First-principles data

- CoTi2O2(PO4)2 (space group P21/c): PBE0 DFT-PBE0 energy gap Eg 4.82 eV
- cubic double perovskite Sr₂AlTaO₆: PBE0 DFT-PBE0 energy gap Eg 6.00 eV
- perovskite YGaO3 (space group Pnma): PBE0 DFT-PBE0 energy gap Eg 6.55 eV
- ordered Mg₀.₂Zn₀.₈O (space group #156): PBE0 DFT-PBE0 energy gap Eg 3.41 eV; vs lab value: Mg0.2Zn0.8O (wurtzite, P63mc): band gap 3.58 eV (film, 300 K, UV-Vis transmittance and reflectance)